Within DFT-PBEsol, orthorhombic BeMg₃Se₂Te₂ (space group #25) is found to have a Debye temperature derived from elastic moduli of 228.6 K.
tetragonal Sc₅P₄S (space group #139) was studied in r2SCAN+rVV10, where its density of states within about 0.2 eV of the Fermi energy equals 0.189 states/eV per atom.
rhombohedral TiNi₂Si₃ (space group #160) (at 1.5 GPa) was studied in DFT (r2SCAN), where its (V − V_0)/V_0 equals -0.883 %.
trigonal Pb₇HgSe₇Te (space group #156) was studied in PET-OMat-S (machine-learned potential) (remark: without LO-TO splitting), where its top zone-centre optical mode equals 149 1/cm.
monoclinic ScGa₃Al₃N₇ (space group #8) ([010] axis strained uniaxially by -1.5%) was studied in MACE-MPA-0 (machine-learned potential), where its strain energy equals 2.008 meV/atom and its axial stress under uniaxial loading (tensile positive) equals -3.730 GPa.
tetragonal FeRh₄ZnIn₂ (space group #123) was studied in MACE-MPA-0 (machine-learned potential), where its lowest optical phonon frequency at Γ (imaginary shown as negative) equals 83.48 1/cm.
Ga6AlP6As (space group R3m) (at 1 GPa) was studied in DFT-PBEsol, where its calculated VBM–CBM gap equals 1.13 eV.
Ag2NiAl4 (space group R-3m) was studied in hybrid DFT (HSE06), where its calculated VBM–CBM gap equals 0.00 eV.
monoclinic MoMnBr₅ (space group #15) was studied in rMS-RPBEl (remark: doubtful: it includes the strain energy of another functional's geometry), where its E_form equals -0.60 eV per atom.
tetragonal CsMnSb (space group #129) (in the RbMnSb lattice) was studied in DFT (LDA), where its magnetization M equals 0.00 μB per atom.
Within DFT-PBEsol, orthorhombic Hf₂B₃ (space group #63) is found to have a reflectance at 589 nm of 46.82 %, a refractive index at 589 nm of 3.449 and a refractive index at 193 nm of 2.055.
Ba2Cu6In (space group P-3m1) was studied in PET-OMat-S (machine-learned potential), where its E_form equals 0.05 eV per atom.
Within PET-OMAD-S+D3(BJ) (machine-learned potential), tetragonal Ba₄AsTe₂Br (space group #139) is found to have an atomic volume of 38.1 Å³ per atom.
RbAgC2 (space group P42/mmc) was studied in DFT-PBEsol, where its C33 equals 12.56 GPa, its C44 equals 2.16 GPa and its Poisson's ratio (Hill) equals 0.298.
Within rMS-RPBEl, cubic NaRhAs (space group #198) (in the SrRhAs lattice) is found to have a density of states within about 0.4 eV of the Fermi energy of 0.590 states/eV per atom.
triclinic C₁₂H₁₄N₄O₆Zn (space group #2) (at 0.5 GPa) was studied in rVV10 (remark: without LO-TO splitting), where its top zone-centre optical mode equals 3270 1/cm.
triclinic In₂AlGaSe₄ (space group #1) (biaxially strained by -0.8% in the (010) plane) was studied in DFT-PBEsol, where its d_max from Al to its first coordination shell equals 2.432 Å and its lattice strain Δd/d_0 of the (010) planes equals 0.628 %.
Within SG4, A15 triniobium germanide is found to have a B_0 of 189 GPa.
cubic Ir₃Cd₇ (space group #229) was studied in SevenNet-l3i5 (machine-learned potential), where its atomic volume equals 21.4 Å³ per atom.
orthorhombic Fe₃Pt₄In (space group #47) (in the Fe₃Pt₄Al lattice) was studied in DFT-PBEsol, where its average distance from each atom to its closest neighbor equals 2.597 Å and its mean distance d_avg of the 12 nearest atoms from the In site equals 2.738 Å.
tetragonal WCo₂Pt (space group #123) was studied in rSCAN, where its calculated VBM–CBM gap equals 0.00 eV.
Within DFT (r2SCAN), hexagonal NaAlAsH (space group #186) is found to have an atomic volume of 18.6 Å³ per atom.
Within MACE-MPA-0 (machine-learned potential), cubic ZrPt₇ (space group #225) ([111] axis strained uniaxially by +3%) is found to have an atomic volume of 16.5 Å³ per atom.
CaScCuS3 (space group Cmcm) was studied in BEEF-vdW, where its calculated minimum direct band gap equals 1.256 eV.
Within HSE06+D3, triclinic C₁₀H₈BCl₂N₂ (space group #2) is found to have an atomic volume of 11.2 Å³ per atom. Experimentally, it has a volume of 11.18 Å³/atom (100 K, diffraction).
Within DFT (r2SCAN), orthorhombic PbCd₂HgSe₄ (space group #39) is found to have a directionally averaged hole effective mass (harmonic mean) of 0.845 m_e and an energy relative to the I4̄2m ordering of 0.584 meV/atom.
rhombohedral Sr₂CoGe (space group #160) (+2% strain along [0001], no Poisson relaxation) was studied in PBEsol+SOC (remark: doubtful), where its avg. Fermi velocity v_F equals 2.550 10⁵ m/s.
Within DFT (LDA), PbCd2Se3 (space group P21/m) (remark: doubtful: the gap is so narrow that the bands may be inverted) is found to have a CBM effective mass of 0.16 m_e.
tetragonal FePt₃Pd₁₂ (space group #123) was studied in MACE-MPA-0 (machine-learned potential), where its atomic volume equals 15.2 Å³ per atom.
Within DFT-PBEsol, monoclinic Sr₂MgCd₃ (space group #8) (in the Sr₂MgAl₃ lattice) is found to have a density of states within about 0.2 eV of the Fermi energy of 0.696 states/eV per atom, a Hill shear modulus of 15.27 GPa, a Young's modulus E in the Hill approximation of 41.56 GPa, a Poisson's ratio (Hill) of 0.361, a v_L (polycrystal) of 3.509 km/s and a speed of sound (shear waves, polycrystal) of 1.636 km/s.
Mn2NiIn3 (space group P4/mmm) was studied in DFT-PBEsol, where its atomic volume equals 16.0 Å³ per atom.
orthorhombic Tl₂FeSe₂ (space group #72) was studied in r2SCAN+rVV10 (remark: not the ground state), where its CBM effective mass equals 0.95 m_e.